Computed values

Formula, Space group, Case, Method, Remark, V/N [Å^3/atom], experiment
hexagonal Nb5AlC2, "P-6m2, no. 187", -, r2SCAN meta-GGA, -, 14.9, -
monoclinic ordered CdGeSb1.5P0.5, "C2, no. 5", -, MACE-MPA-0 (machine-learned potential), -, 29.8, -
tetragonal FeSc2Si2, "P4/mbm, no. 127", -, PET-OMat-S (machine-learned potential), -, 16.2, -
tetragonal mercury(I) iodide (HgI), "I4/mmm, no. 139", -3% biaxial strain in the (001) plane, PET-OMAD-S+D3(BJ) (machine-learned potential), doubtful: it relaxed to a cell whose proportions differ from the given one's by over 8%, 29.9, unstrained HgI (I4/mmm): volume = 35.39 Å³/atom (diffraction)
rhombohedral NaNdO2, "R-3m, no. 166", at 6 GPa, MACE-MPA-0 (machine-learned potential), -, 14.7, -
monoclinic Mg3Sn3Se2Te4, "C2/m, no. 12", +1% uniaxial strain along [001], SOGGA11, -, 26.9, -
UPb, I41/amd, -, DFT-LDA, -, 24.7, volume = 27.57 Å³/atom (diffraction)
orthorhombic VMoB2, "Amm2, no. 38", -, mBEEF, -, 9.6, -